DFT results

formula & space group & case & theory & remark & result & expt. \\
\hline
BaZnO2 & P3121 & - & LDA & - & theoretical direct band gap 2.595 eV & - \\
orthorhombic InCl & Cmcm, No. 63 & under biaxial strain of +0.75% in the (001) plane & PBEsol & - & average volume per atom 27.7 A^3/atom & unstrained InCl (P213): volume 29.56 Å³/atom (diffraction) \\
Ni6In5Sn & R32 & +1.5% shear strain between [0001] and [1-100] & PET-OMAD-S (machine-learned potential) & - & lowest optical phonon frequency at Γ (imaginary shown as negative) 56.20 cm-1 & - \\
trigonal AlBP2 & P3m1, No. 156 & under uniaxial strain of +1.5% in the [1-100] direction & r2SCAN & without LO-TO splitting & maximum zone-center phonon frequency (no LO-TO splitting) 700 cm-1 & - \\
PbSi4C4Sn & P3m1 & - & PET-OMat-S (machine-learned potential) & - & ΔEf 0.21 eV atom⁻¹ & - \\
rhombohedral ordered Mg0.5Zn0.5Se0.5Te0.5 & R3m, No. 160 & - & PBEsol+D3(BJ) & - & average volume per atom 26.3 A^3/atom & - \\
hexagonal SrNaCO3F & P-6m2, No. 187 & - & PBEsol & - & average volume per atom 15.3 A^3/atom & - \\
tetragonal AlScCuAgS4 & I-4, No. 82 & - & PBEsol & - & ΔEf -0.97 eV atom⁻¹ & - \\
triclinic Nb8WTa & P-1, No. 2 & - & BEEF-vdW & - & theoretical VBM–CBM gap 0.00 eV & - \\
rhombohedral SnC & R3m, No. 160 & - & r2SCAN & without LO-TO splitting & maximum zone-center phonon frequency (no LO-TO splitting) 663 cm-1 & - \\
orthorhombic ordered Mg0.2Zn0.8S0.6Te0.4 & Imm2, No. 44 & cell parameters taken from CdZn4S3Te2 & DD-r²SCANH & - & theoretical VBM–CBM gap 2.34 eV & - \\
Cu3Au-type SnNi3 & - & - & OFR2 & - & average volume per atom 12.4 A^3/atom & volume 13.03 Å³/atom (diffraction) \\